Simulation summary

Compound  Space group  System  Functional  Remark  Result  measured
Al2PSb  P-4m2  -  GGA-PBEsol  -  volumetric mass density 3.510 g/cm3; mean nearest-neighbor separation 2.470 Å; a 4.101 Å; lattice parameter c 5.814 Å; average distance from the Sb site to its 4 nearest neighbors 2.611 Å  -
LaB6  Pm-3m  +2% uniaxial strain along [001]  GGA-PBEsol  -  volumetric mass density 4.718 g/cm3; mean nearest-neighbor separation 1.858 Å; minimum first-shell coordination distance d_min of La 3.037 Å; largest La–ligand distance in the first coordination shell 3.061 Å; average lateral strain -0.092 %  unstrained LaB6 (cubic, Pm-3m): density 4.71 g/cm³
Li2O  Fm-3m  -2% biaxial strain in the (001) plane  GGA-PBEsol  -  volumetric mass density 2.139 g/cm3; mean nearest-neighbor separation 1.960 Å; minimum first-shell coordination distance d_min of Li 1.960 Å; largest Li–ligand distance in the first coordination shell 1.960 Å; relative change in the (001) interplanar spacing 0.397 %  unstrained Li2O (CaF2 type, Fm-3m): density 2.013 g/cm³
NaPF6  Fm-3m  +3% biaxial strain in the (001) plane  r²SCAN  -  volumetric mass density 2.302 g/cm3; mean nearest-neighbor separation 1.694 Å; minimum first-shell coordination distance d_min of F 1.617 Å; largest F–ligand distance in the first coordination shell 1.620 Å  unstrained NaPF6 (cubic, Fm-3m): density 2.505 g/cm³
InAlP2  P3m1  -  GGA-PBEsol  -  volumetric mass density 3.708 g/cm3; mean nearest-neighbor separation 2.412 Å; a 3.999 Å; lattice parameter c 6.587 Å; average distance from the In site to its 4 nearest neighbors 2.512 Å  -
CuAl3  I4/mmm  -  GGA-PBEsol  -  volumetric mass density 4.074 g/cm3; mean nearest-neighbor separation 2.746 Å; a 3.884 Å; lattice parameter c 7.809 Å; average distance from the Cu site to its 12 nearest neighbors 2.751 Å  -
NbW3  Pm-3m  -  GGA-PBEsol  -  volumetric mass density 16.22 g/cm3; mean nearest-neighbor separation 2.857 Å; a 4.040 Å; average distance from the W site to its 12 nearest neighbors 2.857 Å  -
AgCuIn2  P3m1  -  r²SCAN  -  volumetric mass density 8.419 g/cm3; mean nearest-neighbor separation 2.740 Å; a 3.214 Å; lattice parameter c 8.840 Å; average distance from the In site to its 12 nearest neighbors 3.130 Å  -
AlCu2  I4/mmm  -  GGA-PBEsol  -  volumetric mass density 6.955 g/cm3; mean nearest-neighbor separation 2.519 Å; a 3.009 Å; lattice parameter c 8.125 Å; average distance from the Al site to its 12 nearest neighbors 2.636 Å  -
double perovskite Cs2NaYBr6  -  -  r²SCAN  -  volumetric mass density 3.914 g/cm3; mean nearest-neighbor separation 3.036 Å; a 11.33 Å; average distance from the Br site to its 2 nearest neighbors 2.833 Å  a = 11.301 Å (elpasolite (cubic K2NaAlF6 type), powder X-ray diffraction); Cs2NaYBr6 (Fm-3m): density 3.9 g/cm³ (Ce-doped)
WAlN2  P3m1  -  r²SCAN  -  volumetric mass density 8.963 g/cm3; mean nearest-neighbor separation 1.894 Å; a 2.976 Å; lattice parameter c 5.770 Å; average distance from the Al site to its 4 nearest neighbors 1.846 Å  -
2H-AgGaO2  -  -  GGA-PBEsol  -  volumetric mass density 7.293 g/cm3; mean nearest-neighbor separation 2.018 Å; a 2.988 Å; lattice parameter c 12.34 Å; average distance from the Ag site to its 2 nearest neighbors 2.078 Å  -
FeB-type ZrSi  -  -  GGA-PBEsol  -  volumetric mass density 5.722 g/cm3; mean nearest-neighbor separation 2.588 Å; a 6.949 Å; lattice parameter b 3.773 Å; lattice parameter c 5.281 Å; average distance from the Zr site to its 7 nearest neighbors 2.770 Å  density 5.56 g/cm³ (B27 orthorhombic), a = 6.993, b = 3.784, c = 5.3 Å (powder, Debye-Scherrer XRD, on the paper's own axes)
CsCl-type YRh  -  -  GGA-PBEsol  -  volumetric mass density 8.231 g/cm3; mean nearest-neighbor separation 2.929 Å; a 3.382 Å; average distance from the Rh site to its 8 nearest neighbors 2.929 Å  a = 3.41 Å (CsCl type, 298 K)
CaCAs2  R-3m  -  r²SCAN  -  volumetric mass density 2.789 g/cm3; mean nearest-neighbor separation 2.077 Å; a 4.759 Å; lattice parameter c 18.39 Å; first-shell ⟨d⟩ at the As site 1.754 Å  -
MoW2  I4/mmm  -  GGA-PBEsol  -  volumetric mass density 16.47 g/cm3; mean nearest-neighbor separation 2.725 Å; a 3.147 Å; lattice parameter c 9.440 Å; average distance from the Mo site to its 8 nearest neighbors 2.725 Å  -
BaPb3F8  Pm-3m  -  GGA-PBEsol  -  volumetric mass density 7.173 g/cm3; mean nearest-neighbor separation 2.567 Å; a 5.952 Å; mean Pb–neighbor distance (8 nearest neighbors) 2.562 Å; mean Ba–neighbor distance (8 nearest neighbors) 2.625 Å  -
TiN  -  +0.5% biaxial strain in the (110) plane  GGA-PBEsol  -  volumetric mass density 5.494 g/cm3; mean nearest-neighbor separation 2.104 Å; minimum first-shell coordination distance d_min of Ti 2.104 Å; largest Ti–ligand distance in the first coordination shell 2.112 Å; relative change in the (110) interplanar spacing -0.312 %  unstrained TiN (cubic (fcc), Fm-3m): density 5.4 g/cm³
hcp Cd  P63/mmc  -  GGA-PBEsol  doubtful: the k-mesh, or the interpolation on it, may be too coarse  volumetric mass density 8.998 g/cm3; mean nearest-neighbor separation 3.009 Å; a 3.009 Å; lattice parameter c 5.291 Å; average distance from the Cd site to its 12 nearest neighbors 3.087 Å  density 8.69 g/cm³ (273 K, rolled), a = 2.979, c = 5.618 Å (HCP)
L10 PdAu  P4/mmm  -  GGA-PBEsol  -  volumetric mass density 16.05 g/cm3; mean nearest-neighbor separation 2.805 Å; mean Pd–neighbor distance (12 nearest neighbors) 2.810 Å; mean Au–neighbor distance (12 nearest neighbors) 2.810 Å  -
Al2BAs3  P3m1  -  GGA-PBEsol  -  volumetric mass density 4.042 g/cm3; mean nearest-neighbor separation 2.267 Å; a 3.801 Å; lattice parameter c 9.509 Å; first-shell ⟨d⟩ at the As site 2.334 Å  -
Ti2CN  P4/mmm  -  GGA-PBEsol  -  volumetric mass density 5.275 g/cm3; mean nearest-neighbor separation 2.122 Å; mean C–neighbor distance (6 nearest neighbors) 2.124 Å; mean N–neighbor distance (6 nearest neighbors) 2.124 Å  -
3C-SiC  F-43m  +1% uniaxial strain along [110]  GGA-PBEsol  -  volumetric mass density 3.200 g/cm3; mean nearest-neighbor separation 1.887 Å; minimum first-shell coordination distance d_min of C 1.887 Å; largest C–ligand distance in the first coordination shell 1.894 Å; average lateral strain -0.158 %  unstrained SiC (3C, F-43m): density 3.21 g/cm³
zinc-blende ZnO  -  +1.2% biaxial strain in the (001) plane  GGA-PBEsol  -  volumetric mass density 5.679 g/cm3; mean nearest-neighbor separation 1.978 Å; minimum first-shell coordination distance d_min of Zn 1.978 Å; largest Zn–ligand distance in the first coordination shell 1.978 Å; relative change in the (001) interplanar spacing -1.890 %  unstrained ZnO (zincite, P63mc): density 5.675 g/cm³ (298 K, theoretical, from X-ray diffraction)